We ran r²SCAN on a neutral La-site vacancy in tetragonal La2MoO5 (lanthanum molybdenum oxide) [No. 83] and found that its net magnetic moment of the vacancy supercell relative to the pristine supercell is 1 μ_B.
We ran r²SCAN on NaNdTi2O6 [Pmc21] and found that its V/N is 11.4 Å3/atom.
When monoclinic BaSm2W4O16 (barium samarium tungsten oxide) [No. 15] is calculated with HSE, the theoretical density is 7.17 g/cm3 and the formation energy with respect to competing phases is 18 meV/atom.
When hexagonal BaPb3O4 (barium lead oxide) [No. 190] is calculated with r²SCAN, the theoretical density is 8.13 g/cm3, the formation energy with respect to competing phases is -9 meV/atom and the cohesive energy (E_coh) is 4.41 eV atom⁻¹.
We ran r²SCAN on monoclinic Ba2HgO2Cl2 [No. 12] and found that its average electron effective mass is 0.69 mₑ.
When tetragonal CsLiZnTe2 (cesium lithium zinc telluride) [No. 119] is calculated with r2SCAN+rVV10, the formation energy from the elements is -1.05 eV atom⁻¹.
When a (01-1)-oriented surface of triclinic BiZrO4 (bismuth zirconium oxide) [No. 2] is calculated with r²SCAN, the VBM depth below vacuum is 6.07 eV.
We ran r2SCAN+rVV10 on kalicinite (potassium bicarbonate) and found that its V/N is 12.1 Å3/atom. When it is measured, the volume is 12.80 Å³/atom (diffraction).
We ran r²SCAN on AuCu3-type YTl3 [Pm-3m] and found that its formation energy from the elements is -0.30 eV atom⁻¹.
We ran r2SCAN+rVV10 on tetragonal NaMgAs (sodium magnesium arsenide) [No. 129] and found that its formation energy from the elements is -0.78 eV atom⁻¹.
When Bi2AsS2 [P-1] is calculated with rev-vdW-DF2, the formation energy from the elements is -0.09 eV atom⁻¹.
We ran HSE on hexagonal KSnAs (potassium tin arsenide) [No. 186] and found that its calculated E_gap is 0.81 eV. In experiments on it, the optical gap is 0.65 eV (from a Tauc plot for an indirect gap, at an unstated temperature, by diffuse reflectance).
When SrMg(CO3)2 [R-3c] is calculated with r²SCAN, the formation energy from the elements is -2.33 eV atom⁻¹.
We ran r²SCAN on an orthorhombic intermetallic CeRuRh(121) slab [No. 74] and found that its surface energy σ is 1.54 J m⁻².
We ran r²SCAN on monoclinic ordered Hf0.25Ti0.75C [No. 12] and found that its formation energy from the elements is -0.97 eV atom⁻¹.
We ran r²SCAN on tetragonal CaNiSb2 (calcium nickel antimonide) [No. 129] and found that its theoretical density is 6.07 g/cm3, its formation energy with respect to competing phases is 67 meV/atom, its cohesive energy (E_coh) is 3.57 eV atom⁻¹ and its D(EF) is 0.54 per eV per atom.
When tetragonal cadmium diphosphide is calculated with the study of doping limits (r2SCAN, against HSE06's band edges), the depth of the n-type pinning level below the bottom of the conduction band is -0.02 eV and the p-type doping limit relative to the valence band maximum is -0.33 eV.
When a wurtzite cadmium telluride(10-10) slab is calculated with r2SCAN+rVV10, the VBM depth below vacuum is 5.53 eV. As measured, CdTe (F-43m) has an ionisation energy of 5.78 eV.
We ran HSE on orthorhombic Cu2ZnSiTe2Se2 [No. 42] and found that its calculated E_gap is 0.92 eV.
We ran r²SCAN on Pr2Co15Al2 [R-3m] and found that its theoretical density is 8.02 g/cm3, its formation energy with respect to competing phases is 61 meV/atom and its D(EF) is 0.67 per eV per atom.
We ran r2SCAN+rVV10 on Sr3Ga2 [C2/c] and found that its elongation of the crystal's equilibrium form is 1.13, its ECS flatness is 1.07, its fraction of the Wulff shape covered by the predominant {hkl} family is 30 %, its Wulff-averaged surface energy is 0.65 J m⁻², its formation energy of a 5 nm nanoparticle is -0.228 eV atom⁻¹ and its particle sphericity from the Wulff construction is 0.94.
We ran r²SCAN on monoclinic LaSb3O9 [No. 11] and found that its theoretical density is 6.40 g/cm3, its formation energy with respect to competing phases is 39 meV/atom and its cohesive energy (E_coh) is 4.83 eV atom⁻¹.
When orthorhombic Cs4Mg3Cl10 (cesium magnesium chloride) [No. 64] is calculated with HSE, the calculated minimum direct band gap is 6.59 eV.
We ran r²SCAN on tetragonal ThNi2P2 (thorium nickel phosphide) [No. 129] and found that its calculated E_gap is 0.00 eV.